rutile SnO₂ / r2SCAN+rVV10 / cell volume per atom 12.0 Å³ per atom; vs expt.: volume = 11.91 Å³/atom (diffraction)
triclinic SnZn₃Mg₈Te₁₂ (No. 1) / r2SCAN+rVV10 / cell volume per atom 32.6 Å³ per atom
cubic Ru₂Sr₂O₇ (No. 227) / r2SCAN meta-GGA / cell volume per atom 12.9 Å³ per atom
tetragonal BiScCa (No. 139) / r2SCAN+rVV10 / cell volume per atom 28.6 Å³ per atom
monoclinic ScSbS₃ (No. 11) / r2SCAN+D4 / cell volume per atom 23.4 Å³ per atom
rhombohedral SbAsTeSe₂ (No. 160) / rev-vdW-DF2 / cell volume per atom 26.7 Å³ per atom
orthorhombic Bi₂SiO₅ (No. 36) / r2SCAN meta-GGA / cell volume per atom 14.0 Å³ per atom
hexagonal Hf₃₆Si₁₇C₁₈Sb (No. 187) / r2SCAN meta-GGA / cell volume per atom 15.6 Å³ per atom
cubic BeO (No. 216) / HSE06 hybrid DFT / cell volume per atom 6.8 Å³ per atom; vs expt.: BeO (P63mc): volume = 6.90 Å³/atom (diffraction)
rhombohedral Bi₂Ba₃O₈ (No. 166) / HSE06 hybrid DFT / cell volume per atom 18.7 Å³ per atom
tetragonal Ag₂BaGe₂ (No. 139) / r2SCAN+rVV10 / cell volume per atom 22.6 Å³ per atom; vs expt.: volume = 22.42 Å³/atom (diffraction)
orthorhombic In₆ScLa₅ (No. 71) / r2SCAN meta-GGA / cell volume per atom 29.4 Å³ per atom
tetragonal GaIr₅Sc₂B₂ (No. 127) / r2SCAN meta-GGA / cell volume per atom 13.3 Å³ per atom
monoclinic Ga₃RuY₃ (No. 12) / r2SCAN meta-GGA / cell volume per atom 21.9 Å³ per atom
tetragonal Pt₆MnHf (No. 123) / r2SCAN meta-GGA / cell volume per atom 15.5 Å³ per atom
trigonal Al₃Ca₃SbSi₂O₁₄ (No. 150) / r2SCAN meta-GGA / cell volume per atom 11.9 Å³ per atom